Calculated properties

rev-vdW-DF2 predicts that stibnite Sb2S3 (Pnma) (+1.5% biaxial strain in the (100) plane, other dimensions held) has a hole mass (harmonic mean over directions) of 0.873 m_e, an energy relative to the unstrained cell of 3.199 meV/atom and a mean in-plane stress, positive in tension of 1.396 GPa.
MS0 predicts that BeHg$_2$Zn$_2$Se$_5$ (R3m) (remark: doubtful: the gap is so narrow that the bands may be inverted) has a hole mass (harmonic mean over directions) of 0.124 m_e.
rVV10 gives C$_{18}$H$_8$O$_4$ (P2$_1$/c) a hole mass (harmonic mean over directions) of 5.958 m_e.
PBEsol+U predicts that Ba$_2$TiSnO$_6$ (P4/mmm) (remark: doubtful) has a hole mass (harmonic mean over directions) of 1.093 m_e.
r2SCAN predicts that ordered Ba$_{0.5}$Ca$_{0.5}$Al$_2$Se$_2$Te$_2$ (C222) (+1.5% uniaxial strain along [010], other dimensions held) has a hole mass (harmonic mean over directions) of 0.635 m_e, an energy relative to the unstrained cell of 0.842 meV/atom and a uniaxial stress, positive in tension of 0.606 GPa.
LDA gives Y$_3$InAlN$_5$ (R3m) a hole mass (harmonic mean over directions) of 0.635 m_e.
rVV10 predicts that C$_{14}$H$_{24}$Ge$_2$ (C2/m) (remark: doubtful) has a hole mass (harmonic mean over directions) of 2.487 m_e.
SCAN predicts that Tl2SnH5F (I4mm) (remark: doubtful) has a hole mass (harmonic mean over directions) of 0.946 m_e.
r2SCAN gives Ca$_3$CdO$_4$ (R-3m) a hole mass (harmonic mean over directions) of 0.870 m_e.
r2SCAN+D3(BJ)-ATM gives C18H10Cl2O2Te2 (P-1) (remark: doubtful) a hole mass (harmonic mean over directions) of 3.446 m_e.
r2SCAN+D3(BJ) gives monoclinic CAsF₅N₂OTe₂ (#14) (remark: doubtful) a hole mass (harmonic mean over directions) of 3.411 m_e.
mBJ gives MoPF6 (R-3) (remark: doubtful) a hole mass (harmonic mean over directions) of 3.550 m_e.
PBEsol predicts that ordered RbSr$_{0.5}$Ca$_{0.5}$As$_{0.5}$P$_{0.5}$ (Pm) (+3% uniaxial strain along [100], other dimensions held) has a hole mass (harmonic mean over directions) of 1.058 m_e, an energy relative to the unstrained cell of 3.201 meV/atom and a uniaxial stress, positive in tension of 0.995 GPa.
PBEsol predicts that C$_4$H$_7$BrINSe$_2$ (Cc) (on the lattice of C4H7BrINS2) (remark: doubtful) has a hole mass (harmonic mean over directions) of 2.581 m_e.
PBEsol gives Ca8Te3SeCl8 (C2/m) a hole mass (harmonic mean over directions) of 0.714 m_e.
r2SCAN gives AgAlSe$_2$O$_8$ (C2/m) (remark: doubtful) a hole mass (harmonic mean over directions) of 5.189 m_e.
WC predicts that rutile SnO2 (P42/mnm) (remark: doubtful: the gap is so narrow that the bands may be inverted) has a hole mass (harmonic mean over directions) of 1.471 m_e.
PBEsol gives Ba$_3$HfTi$_2$O$_9$ (Amm2) (-2.25% biaxial strain in the (010) plane) a hole mass (harmonic mean over directions) of 1.227 m_e, an energy relative to the unstrained cell of 15.32 meV/atom and a mean in-plane stress, positive in tension of -8.244 GPa.
PBEsol predicts that ordered Sn$_{0.25}$Ge$_{0.75}$O$_2$ (C2/m) (-1% uniaxial strain along [100]) has a hole mass (harmonic mean over directions) of 1.401 m_e, an energy relative to the unstrained cell of 0.584 meV/atom and a uniaxial stress, positive in tension of -1.544 GPa.
r2SCAN-L predicts that LiSnNO (Pmmn) (remark: doubtful) has a hole mass (harmonic mean over directions) of 0.864 m_e.
r2SCAN+D3(BJ)-ATM gives C$_6$Cl$_6$ (P2$_1$/c) (+0.5% biaxial strain in the (100) plane) a hole mass (harmonic mean over directions) of 3.121 m_e, an energy relative to the unstrained cell of 0.032 meV/atom and a mean in-plane stress, positive in tension of 0.083 GPa.
LAK gives Ca$_2$BiSbO$_6$ (C2/m) (on the lattice of Ba2BiSbO6) (remark: doubtful) a hole mass (harmonic mean over directions) of 1.511 m_e.
PBEsol predicts that chalcopyrite CuGaTe$_2$ (-0.5% uniaxial strain along [110]) has a hole mass (harmonic mean over directions) of 0.097 m_e, an energy relative to the unstrained cell of 0.155 meV/atom and a uniaxial stress, positive in tension of -0.372 GPa. In the lab, CuGaTe2 (I-42d) shows a hole mass of 0.65 m_e (powder, doped, 300 K, density-of-states mass from measured Seebeck and Hall data).
PBEsol+D3(BJ) predicts that Bi2Te3 (P-3m1) (-1% biaxial strain in the (0001) plane) has a hole mass (harmonic mean over directions) of 0.432 m_e. When unstrained Bi2Te3 (R-3m) is measured, the hole mass is 0.21 m_e (300 K).
GFN1-xTB (tight binding) predicts that ordered WS$_{0.75}$Se$_{1.25}$ (Pm) (remark: doubtful: it relaxed to a cell whose proportions differ from the given one's by over 8%) has a hole mass (harmonic mean over directions) of 0.724 m_e.
MGGAC gives La$_2$ZrN$_2$Se$_2$ (I4/mmm) a hole mass (harmonic mean over directions) of 0.388 m_e.
r2SCAN+rVV10 predicts that Al$_3$Ga$_3$S$_6$TeSe$_2$ (Cm) (+1% biaxial strain in the (001) plane) has a hole mass (harmonic mean over directions) of 0.778 m_e.
r2SCAN gives YTaBi$_2$O$_8$ (Imm2) (remark: doubtful) a hole mass (harmonic mean over directions) of 1.521 m_e.
r2SCAN+D3(BJ) gives C$_{20}$H$_{16}$Br$_2$ (P-1) (at 1.5 GPa) (remark: doubtful) a hole mass (harmonic mean over directions) of 3.192 m_e.
rVV10 predicts that CHF$_3$ (P6$_3$) (at 3 GPa) (remark: doubtful) has a hole mass (harmonic mean over directions) of 6.217 m_e.
SCAN predicts that La$_2$Zr$_2$O$_7$ pyrochlore (remark: doubtful) has a hole mass (harmonic mean over directions) of 0.820 m_e.
PBEsol predicts that CsCdAs$_3$O$_6$ (R3) (remark: doubtful) has a hole mass (harmonic mean over directions) of 1.080 m_e.